DFT results

cubic BiSnLi (space group F$\bar{4}$3m, #216) | r²SCAN | total magnetic moment per atom: 0.00 μB/atom
tetragonal Sn$_{3}$Pd$_{2}$Mn (space group P$\bar{4}$m2, #115) | r²SCAN | volume: 21.3 Å3/atom
tetragonal BeFe$_{2}$B$_{2}$ (space group P4/mbm, #127) | GGA-PBE | volume: 7.8 Å3/atom
tetragonal Fe$_{2}$La$_{2}$O$_{3}$S$_{2}$ (space group I4/mmm, #139) | r²SCAN | theoretical density: 5.70 g/cm^3 | decomposition energy (negative if stable): 35 meV atom⁻¹ | cohesive energy E$_{c}$: 5.85 eV/atom
monoclinic YNaCl$_{4}$ (space group P2/c, #13) | HSE | calculated smallest direct gap: 6.13 eV
double perovskite TiMgGd$_{2}$O$_{6}$ | r²SCAN | calculated bandgap energy: 3.80 eV
Cs4Ni3IrO8 (space group Amm2) | r²SCAN (remark: the magnetic order is undecided) | largest local moment: 1.13 μB | spontaneous magnetization: 0.03 T | min(E$_{non}$-FM) − E$_{FM}$: -3 meV per magnetic atom
orthorhombic ZnNdCsTe$_{3}$ (space group Cmcm, #63) | GGA-PBE (remark: 4f moments left out) | total magnetic moment per atom: 0.00 μB/atom
hexagonal Pb$_{3}$Cd$_{3}$Ba$_{2}$K (space group P6$_{3}$/mcm, #193) | r²SCAN | theoretical density: 6.68 g/cm^3 | decomposition energy (negative if stable): 48 meV atom⁻¹ | cohesive energy E$_{c}$: 2.29 eV/atom | N(E$_{F}$): 0.53 per eV per atom
L12 Ni3Ge (space group Pm-3m) | r²SCAN | theoretical density: 9.37 g/cm^3 | decomposition energy (negative if stable): -37 meV atom⁻¹ | cohesive energy E$_{c}$: 4.70 eV/atom | N(E$_{F}$): 0.53 per eV per atom
chalcopyrite AgGaS2 (space group I-42d) | HSE | calculated bandgap energy: 2.23 eV [experimental value: band gap 2.75 eV (chalcopyrite)]
tetragonal BaTe$_{2}$ (space group I4/mcm, #140) | HSE | calculated bandgap energy: 1.14 eV
tetragonal PaGeTe (space group I4/mmm, #139) | r²SCAN | calculated bandgap energy: 0.00 eV
triclinic TiCrNaO$_{4}$ (space group P1, #1) | r2SCAN+U | total magnetic moment per atom: 0.00 μB/atom
rhombohedral BeCO$_{3}$ (space group R3c, #161) | r2SCAN+rVV10 | modulus of rigidity: 26 GPa | Young's modulus: 67 GPa
rhombohedral PdGeF$_{6}$ (space group R$\bar{3}$, #148) | GGA-PBE | volume: 13.7 Å3/atom
tetragonal Be$_{2}$PtCo$_{2}$ (space group I4/mmm, #139) | r²SCAN | decomposition energy (negative if stable): 77 meV atom⁻¹ | N(E$_{F}$): 0.58 per eV per atom
orthorhombic NiAgKF$_{5}$ (space group Pmmm, #47) | r2SCAN+U | theoretical density: 4.17 g/cm^3 | decomposition energy (negative if stable): 136 meV atom⁻¹
tetragonal ZnK₂F₄ (space group #121) | r2SCAN+U | volume: 23.6 Å3/atom [experimental value: ZnK2F4 (I4/mmm): volume 15.42 Å³/atom (diffraction)]
monoclinic Mn$_{4}$Ca$_{5}$O$_{10}$ (space group C2, #5) | r2SCAN+U | volume: 12.8 Å3/atom
hexagonal Os$_{3}$NbB$_{2}$ (space group P6/mmm, #191) | r²SCAN | ΔH$_{f}$: -0.16 eV/atom
VFeAs2 (space group Pmc21) | r²SCAN | ΔH$_{f}$: -0.34 eV/atom
orthorhombic Np$_{2}$KO$_{7}$ (space group Cmcm, #63) | r²SCAN | total magnetic moment per atom: 0.10 μB/atom
trigonal La$_{2}$TeI$_{2}$ (space group P$\bar{3}$m1, #164) | r2SCAN+rVV10 | ΔH$_{f}$: -1.73 eV/atom